{"compound": "SrCa3V2O8", "space_group": "Amm2, #38", "method": "DFT-r2SCAN", "formation energy per atom [eV/atom]": -3.1}
{"compound": "Ca2CdO3", "space_group": "P-3m1", "method": "DFT-PBEsol", "volume per atom [Å³ per atom]": 13}
{"compound": "D019 WCo3", "space_group": "P6_3/mmc, #194", "system": "+1.6% isotropic strain within the (10-10) plane", "method": "DFT-PBEsol", "remark": "doubtful", "E_strain [meV atom⁻¹]": 10.04}
{"compound": "Cd5SnS5Se", "space_group": "Cm, #8", "system": "using the Cd5ZnS5Se cell parameters", "method": "DFT-PBEsol", "computed band-gap energy [eV]": 1.1}
{"compound": "Ga2BNP2", "space_group": "Cm, #8", "method": "DFT-HSE06", "computed E_g (direct) [eV]": 1.496}
{"compound": "Y3Sc3RhPbSi", "space_group": "P-6, #174", "system": "-1.2% isotropic strain within the (0001) plane", "method": "AM05", "remark": "doubtful: the average over energy may be far from the value at the Fermi level itself, and can even change the other way", "D(E) averaged from about 0.2 eV below to about 0.2 eV above E_F [states/eV per atom]": 1.058}
{"compound": "CrMnSe4", "space_group": "C2/m, #12", "method": "r2SCAN+rVV10", "formation energy per atom [eV/atom]": -0.7}
{"compound": "InGa6As5Bi2", "space_group": "Imm2, #44", "method": "PET-MAD-S 1.6 (machine-learned potential)", "formation energy per atom [eV/atom]": -0.3}
{"compound": "RuNiAu5Al", "space_group": "Pmm2, #25", "method": "DFT-r2SCAN", "volume per atom [Å³ per atom]": 16}
{"compound": "BaScCoO6", "space_group": "P312, #149", "method": "MACE-MPA-0 (machine-learned potential)", "stiffness matrix element C44 [GPa]": 30.78, "Poisson's ratio (Voigt–Reuss–Hill average)": 0.400, "aggregate compressional wave velocity V_P [km/s]": 5.255, "transverse wave speed c_T in a polycrystalline solid [km/s]": 2.146, "Debye temperature derived from elastic moduli [K]": 295.4}
{"compound": "Zr2Sn3Se10", "space_group": "C2/m, #12", "method": "r2SCAN+D3(BJ)", "volume per atom [Å³ per atom]": 26}
{"compound": "Cu3ZnAl2", "space_group": "Imma, #74", "method": "WC", "D(E) averaged from about 0.4 eV below to about 0.4 eV above E_F [states/eV per atom]": 0.186}
{"compound": "Ge5Si2", "space_group": "R3m, #160", "system": "external pressure of 6 GPa", "method": "Tersoff (force field)", "volume per atom [Å³ per atom]": 20}
{"compound": "Y6ScInN8", "space_group": "P2/m", "method": "PET-OMat-S (machine-learned potential)", "softest optical mode frequency at q = 0 (negative if unstable) [cm-1]": 89.85}
{"compound": "K2InYI6", "space_group": "R3, #146", "method": "DFT-HSE06", "density [g/cm³]": 3.607, "average nearest-neighbour interatomic distance [Å]": 3.177, "lattice parameter a [Å]": 8.623, "unit-cell parameter c [Å]": 22.37, "average distance from the Y site to its 6 nearest neighbors [Å]": 3.039}
{"compound": "MnAl6", "space_group": "Cmcm", "method": "DFT-PBEsol", "volume per atom [Å³ per atom]": 15}
{"compound": "Ca2MgPt4Al3", "space_group": "P-4m2, #115", "method": "MACE-MPA-0 (machine-learned potential)", "volume per atom [Å³ per atom]": 19}
{"compound": "ordered WS1.5Se0.5", "space_group": "R3m, #160", "system": "-3.6% (0001) biaxial strain, out-of-plane dimension fixed", "method": "r2SCAN+D3(BJ)", "average nearest-neighbour interatomic distance [Å]": 2.402, "shortest Se nearest-neighbour distance [Å]": 2.497, "longest center-to-vertex distance in the Se coordination polyhedron [Å]": 2.498}
{"compound": "Al4CO4", "space_group": "Cmc2_1, #36", "system": "+1% axial strain in the [100] direction", "method": "DFT-HSE06", "longest center-to-vertex distance in the C coordination polyhedron [Å]": 1.958, "avg. transverse strain ε_T [%]": -0.349}
{"compound": "V5IrSi2", "space_group": "P-4m2, #115", "method": "TM", "remark": "doubtful: it includes the strain energy of another functional's geometry", "formation energy per atom [eV/atom]": -0.7}
{"compound": "anti-Ruddlesden–Popper Ca4As2O", "space_group": "I4/mmm", "method": "evGW0@r2SCAN", "computed band-gap energy [eV]": 2.6}
{"compound": "WO3", "space_group": "P-42_1m, #113", "system": "-1.6% axial strain in the [001] direction", "method": "DFT-r2SCAN", "E_strain [meV atom⁻¹]": 1.433, "applied uniaxial stress (σ > 0 for tension) [GPa]": -1.611}
{"compound": "CsPtO6I", "space_group": "P312, #149", "method": "MACE-MPA-0 (machine-learned potential)", "formation energy per atom [eV/atom]": -0.9}
{"compound": "Ta6AgAu", "space_group": "Pm-3, #200", "method": "DFT-r2SCAN", "D(E) averaged from about 0.2 eV below to about 0.2 eV above E_F [states/eV per atom]": 1.415}
{"compound": "CuAu-ordered GaP0.5As0.5", "space_group": "P-4m2, #115", "system": "+1% isotropic strain within the (001) plane", "method": "GFN1-xTB (tight binding)", "E_strain [meV atom⁻¹]": 1.344, "mean in-plane stress (negative in compression) [GPa]": 0.920}
{"compound": "Fe6CoNi5", "space_group": "P2/m, #10", "system": "external pressure of 6 GPa", "method": "DFT-PBEsol", "lattice parameter a [Å]": 6.014, "lattice parameter b [Å]": 2.446, "unit-cell parameter c [Å]": 8.537, "density [g/cm³]": 9.091, "average nearest-neighbour interatomic distance [Å]": 2.441, "shortest Fe nearest-neighbour distance [Å]": 2.435}
{"compound": "PdCu2Al", "space_group": "P4/mmm, #123", "method": "DFT-r2SCAN", "D(E) averaged from about 0.2 eV below to about 0.2 eV above E_F [states/eV per atom]": 0.388, "mean magnitude of the group velocity on the Fermi surface [10⁵ m/s]": 6.930, "VRH shear modulus G [GPa]": 55.24, "aggregate Young's modulus Y (VRH) [GPa]": 148.7, "stiffness matrix element C11 [GPa]": 201.0, "stiffness matrix element C12 [GPa]": 163.9}
{"compound": "K6Fe2O5", "space_group": "Cm, #8", "system": "-0.8% axial strain in the [001] direction", "method": "SevenNet-l3i5 (machine-learned potential)", "volume per atom [Å³ per atom]": 21}
{"compound": "HfCoGe", "space_group": "Pnma, #62", "method": "DFT-PBEsol", "D(E) averaged from about 0.4 eV below to about 0.4 eV above E_F [states/eV per atom]": 0.700}
{"compound": "anosovite-type Ta3N5", "system": "+1% isotropic strain within the (100) plane", "method": "GLLB-SC", "computed band-gap energy [eV]": 2.7}
{"compound": "WB2", "space_group": "R-3m, #166", "method": "HSE03", "computed band-gap energy [eV]": 0.0, "lab value": "WB2 (P63/mmc): band gap = 0 eV (metallic, no gap)"}
{"compound": "Co3Ni", "space_group": "R-3m, #166", "system": "+3% (0001) biaxial strain, out-of-plane dimension fixed", "method": "OFR2", "net magnetization [μB/atom]": 1.4}